Compound & Symmetry & System & Functional & Remark & Maximum zone-center phonon frequency (no LO-TO splitting) [cm^-1] & experiment \\
\hline
Ir$_{2}$Si & P-62m, hexagonal & in the Pt$_{2}$Si lattice & DFT (PBEsol) & without LO-TO splitting & 373 & - \\
CdAgCl$_{3}$ & P-31m, trigonal & - & DFT (PBEsol) & without LO-TO splitting & 252 & - \\
AgTl$_{3}$As$_{2}$Se$_{2}$ & P-4m2, tetragonal & - & DFT (PBEsol) & without LO-TO splitting & 184 & - \\
AuTi3N & Pm-3m & - & hybrid DFT (HSE06) & doubtful: the cells may be in different spin or electronic states, so their differences needn't come from the stated change; without LO-TO splitting & 658 & - \\
SnPbSi$_{2}$Se$_{6}$ & P312, trigonal & - & rVV10 & without LO-TO splitting & 477 & - \\
Pd$_{2}$RhAl & P4/mmm, tetragonal & - & DFT (PBEsol) & without LO-TO splitting & 257 & - \\
Ag$_{2}$O$_{3}$ & Fdd2, orthorhombic & uniaxial strain ε = -1.5% along [001] & DFT (PBEsol) & without LO-TO splitting & 577 & - \\
ordered In$_{0.75}$Al$_{0.25}$P$_{0.75}$As$_{0.25}$ & Amm2, orthorhombic & -2.4% (010) biaxial strain & DFT (PBEsol) & without LO-TO splitting & 407 & - \\
zinc-blende BeS & F-43m & +1% uniaxial strain along [001] & DFT (r2SCAN) & without LO-TO splitting & 553 & - \\
FrBrCl & C2/m, monoclinic & 3 GPa & DFT (r2SCAN) & without LO-TO splitting & 256 & - \\
BaTa$_{2}$P$_{2}$ & I4/mmm, tetragonal & - & hybrid DFT (HSE06) & without LO-TO splitting & 339 & - \\
MgPb5ZnTe7 & R3m & - & DFT (r2SCAN) & without LO-TO splitting & 271 & - \\
BaSr2CaSe4 & P2/m & - & PET-MAD-S 1.6+D3(BJ) (machine-learned potential) & without LO-TO splitting & 199 & - \\
Ti2AlC & R-3m & -1.5% biaxial strain in the (11-20) plane & DFT (r2SCAN) & without LO-TO splitting & 677 & - \\
Nb$_{5}$Fe & P4/mmm, tetragonal & - & DFT (PBEsol) & without LO-TO splitting & 246 & - \\
TiSiC$_{2}$ & P-4m2, tetragonal & - & BEEF-vdW & without LO-TO splitting & 747 & - \\
ordered Sc$_{0.5}$In$_{0.25}$Al$_{0.25}$N & P3m1, trigonal & in the Sc$_{2}$GaAlN$_{4}$ lattice & DFT (PBEsol) & without LO-TO splitting & 793 & - \\
AlS & P6$_{3}$/mmc, hexagonal & - & rVV10 & without LO-TO splitting & 481 & - \\
Ga4Sb3P & P-43m & -1.5% uniaxial strain along [111] & CHGNet 0.3.0 (machine-learned potential) & without LO-TO splitting & 237 & - \\
AlB$_{2}$N$_{3}$ & Cmc2$_{1}$, orthorhombic & +2% (001) biaxial strain & DFT (PBEsol) & without LO-TO splitting & 1064 & - \\
Ca$_{3}$N$_{2}$ & P-3m1, trigonal & - & DFT (PBEsol) & without LO-TO splitting & 410 & - \\
WAlB$_{4}$ & P6/mmm, hexagonal & - & hybrid DFT (HSE06) & without LO-TO splitting & 931 & - \\
ordered LiNbSe$_{1.5}$S$_{0.5}$ & P3m1, trigonal & uniaxial strain ε = -1.5% along [11-20] & DFT (PBEsol) & without LO-TO splitting & 420 & - \\
CaMgRh$_{2}$O$_{2}$ & Fmmm, orthorhombic & - & DFT (PBEsol) & without LO-TO splitting & 737 & - \\
P$_{2}$Te$_{2}$S & R-3m, rhombohedral & - & r2SCAN+D3(BJ) & without LO-TO splitting & 343 & - \\
NaGe$_{2}$H$_{3}$O$_{5}$ & P1, triclinic & - & DFT (r2SCAN) & without LO-TO splitting & 3708 & - \\
ScNb$_{2}$Al & P4/mmm, tetragonal & - & PET-OMat-S (machine-learned potential) & without LO-TO splitting & 329 & - \\
GeSc$_{2}$STe$_{3}$ & R3m, rhombohedral & - & rVV10 & without LO-TO splitting & 266 & - \\
kesterite Cu2ZnGeS4 & I-4 & +3% biaxial strain in the (100) plane & hybrid DFT (HSE06) & without LO-TO splitting & 371 & - \\
gamma-TaNO & - & - & DFT (r2SCAN) & without LO-TO splitting & 966 & TaNO (P21/c): highest zone-centre phonon 835 cm⁻¹ (powder, Raman at ambient conditions) \\
Sn3O4 & P21/c & +3.6% biaxial strain in the (100) plane, other dimensions held & r2SCAN+rVV10 & without LO-TO splitting & 665 & Sn3O4 (monoclinic, P21/c): highest zone-centre phonon 700 cm⁻¹ (film, 295 K, Raman) \\
SrO$_{2}$ & C2/c, monoclinic & -1.5% (001) biaxial strain & DFT (r2SCAN) & without LO-TO splitting & 903 & unstrained SrO2 (I4/mmm): highest zone-centre phonon 865 cm⁻¹ (powder, Raman) \\